Simulation summary

Within PBEsol, Hf substituting for Sc in La3Sc [Imm2] (20% Hf) is found to have a density of states within about 0.4 eV of the Fermi level of 1.611 states/eV per atom. A neutral Nb-site vacancy (v_{Nb}) in VNbSe4 [P-6m2] (24-atom supercell) was studied in PBE, where its density of states within about 0.4 eV of the Fermi level equals 0.507 states/eV per atom, its spin polarisation near the Fermi level equals -13.95 %, its net spin moment of the cell equals 3.219 μB and its largest spin moment on one atom equals 1.070 μB. Within PBEsol, the neutral Pt self-interstitial (Pt_{i}) in PtPdGeSi [Pmc21] (32-atom supercell) is found to have a density of states within about 0.4 eV of the Fermi level of 0.272 states/eV per atom. Within PBE+rVV10L, AuMn [Pm-3m] is found to have a density of states within about 0.4 eV of the Fermi level of 0.593 states/eV per atom and a largest spin moment on one atom of 3.754 μB. As measured, AuMn (body-centred tetragonal, c/a < 1, P4/mmm) has an ordered moment of 4.2 μB (for Mn). YSc3B8 [P6/mmm] was studied in LDA, where its density of states within about 0.4 eV of the Fermi level equals 0.315 states/eV per atom. Within PBE, an Au-on-Co substitution (Au_{Co}) in fluorite-type CoSi2 (1-in-8 replacement) is found to have a density of states within about 0.4 eV of the Fermi level of 0.275 states/eV per atom. Si2CGe [R3m] was studied in GFN1-xTB (tight binding), where its density of states within about 0.4 eV of the Fermi level equals 0.106 states/eV per atom. Within LDA+SOC, substitutional Cu (Cu_{Pd}) in Pd (dopant: Cu, 12.5%) is found to have a density of states within about 0.4 eV of the Fermi level of 1.302 states/eV per atom. Within PBEsol, a neutral N vacancy (6-fold site) in Ti2SnN3Br [P4/mmm] (28-atom cell) is found to have a density of states within about 0.4 eV of the Fermi level of 0.464 states/eV per atom. Pb4SiGe [P4/mmm] was studied in PBEsol, where its density of states within about 0.4 eV of the Fermi level equals 0.395 states/eV per atom. CsHg2 [Fd-3m] was studied in PBE (remark: doubtful), where its density of states within about 0.4 eV of the Fermi level equals 0.732 states/eV per atom. Within WC, rock-salt HfC [Fm-3m] is found to have a density of states within about 0.4 eV of the Fermi level of 0.145 states/eV per atom, a shear modulus (Hill average) of 192.2 GPa, a Young's modulus (Hill average) of 460.8 GPa, an elastic constant C11 of 541.7 GPa, an elastic constant C12 of 111.8 GPa and an elastic constant C44 of 178.3 GPa. In experiments on HfC (Fm-3m), the shear modulus is 182 GPa (NaCl type, 298 K, sample density 11.94 g/cm3, not fully dense), the Young's modulus is 464 GPa, the C11 is 500 GPa, the C12 is 114 GPa (B1 NaCl, 298 K) and the C44 is 180 GPa. Neutral interstitial Cu (Cu_{i}) in Ge3C [P63mc] (32-atom supercell) was studied in PBE+D3, where its density of states within about 0.4 eV of the Fermi level equals 0.205 states/eV per atom. A neutral N-site vacancy (V_{N}) in rock-salt HfN [Fm-3m] (32-atom supercell) was studied in LDA, where its density of states within about 0.4 eV of the Fermi level equals 0.317 states/eV per atom. A Ba-on-La substitution (Ba_{La}) in LaRu3Si2 [P6/mmm] (1-in-6 replacement) was studied in RPBE, where its density of states within about 0.4 eV of the Fermi level equals 0.555 states/eV per atom. A P-on-C substitution (P_{C}) (next to 6 W) in W2MoC3 [P-6m2] (1-in-12 replacement) was studied in PBE, where its density of states within about 0.4 eV of the Fermi level equals 0.172 states/eV per atom. Within PBEsol, a neutral Ta vacancy (site 1 of 2) in ZrTa4C5 [C2/m] (30-atom cell) is found to have a density of states within about 0.4 eV of the Fermi level of 0.257 states/eV per atom. Fe2CoPd [P4/mmm] was studied in PBE, where its density of states within about 0.4 eV of the Fermi level equals 0.812 states/eV per atom, its spin polarisation near the Fermi level equals -60.24 % and its largest spin moment on one atom equals 2.887 μB. A 2D sheet of WReMoS3Se3 was studied in LDA (remark: doubtful), where its density of states within about 0.4 eV of the Fermi level equals 0.364 states/eV per atom. Ti2PtNiSi4 [Pm] was studied in r²SCAN, where its density of states within about 0.4 eV of the Fermi level equals 0.389 states/eV per atom. Within PBE, HfZrC2 [P4/mmm] is found to have a density of states within about 0.4 eV of the Fermi level of 0.152 states/eV per atom. Within WC, InB2P2As [I-4m2] is found to have a density of states within about 0.4 eV of the Fermi level of 0.062 states/eV per atom. Sb substituting for P (site 2 of 3) in TaNbMo4P6 [Cm] (1 in 12) was studied in PBEsol, where its density of states within about 0.4 eV of the Fermi level equals 0.432 states/eV per atom. An Au-on-Os substitution (Au_{Os}) in Cr3Si-type Mo3Os (1-in-8 replacement) was studied in LDA, where its density of states within about 0.4 eV of the Fermi level equals 0.967 states/eV per atom.